First-principles data

r²SCAN+SOC predicts that Sc2HfGa (space group P4/mmm) has a mean atomic volume of 20.9 Å³ per atom.
mBEEF predicts that ReV<sub>3</sub> (space group P4/mmm, no. 123) has a mean atomic volume of 13.4 Å³ per atom.
r2SCAN predicts that delta′-dititanium nitride (+2% biaxial strain in the (001) plane) has a mean atomic volume of 12.9 Å³ per atom. As measured, unstrained Ti2N (I41/amd) has a volume of 12.58 Å³/atom (diffraction).
LDA gives Ga<sub>4</sub>CO<sub>4</sub> (space group Cmc2<sub>1</sub>, no. 36) a mean atomic volume of 13.4 Å³ per atom.
PBEsol predicts that Si<sub>2</sub>CGe (space group P-4m2, no. 115) has a mean atomic volume of 14.9 Å³ per atom.
r2SCAN gives MoLuO<sub>4</sub>F (space group P-1, no. 2) a mean atomic volume of 15.7 Å³ per atom.
PBEsol gives PbSnIn<sub>8</sub> (space group C2/m, no. 12) a mean atomic volume of 26.2 Å³ per atom.
MACE-MPA-0 (machine-learned potential) predicts that PdLaGeN (space group P4/nmm, no. 129) has a mean atomic volume of 17.7 Å³ per atom.
r2SCAN predicts that Pd3Au (space group I4/mmm) has a mean atomic volume of 15.6 Å³ per atom.
LDA gives NbZr5N6 (space group P4/mmm) a mean atomic volume of 11.4 Å³ per atom.
mBEEF gives Nb<sub>3</sub>V<sub>2</sub>N<sub>5</sub> (space group P-6m2, no. 187) a mean atomic volume of 9.9 Å³ per atom.
r2SCAN gives alpha-germanium telluride (-0.5% uniaxial strain along [1-100]) a mean atomic volume of 28.0 Å³ per atom. Experimentally, unstrained GeTe (Fm-3m) has a volume of 26.81 Å³/atom (diffraction).
PET-OMat-S+D3(BJ) (machine-learned potential) gives Al2S2ClBr (space group Cm) a mean atomic volume of 24.7 Å³ per atom.
LDA predicts that AuAgS<sub>2</sub> (space group C2/m, no. 12) (+2% uniaxial strain along [100]) has a mean atomic volume of 18.6 Å³ per atom.
r²SCAN+D3(BJ)-ATM predicts that RhTi<sub>2</sub> (space group I4/mmm, no. 139) (-0.5% biaxial strain in the (100) plane) has a mean atomic volume of 15.0 Å³ per atom.
MACE-MPA-0 (machine-learned potential) gives manganese tungstate (space group P-1, no. 2) (remark: not the ground state) a mean atomic volume of 12.4 Å³ per atom. As measured, MnWO4 (P2/c) has a volume of 11.58 Å³/atom (diffraction).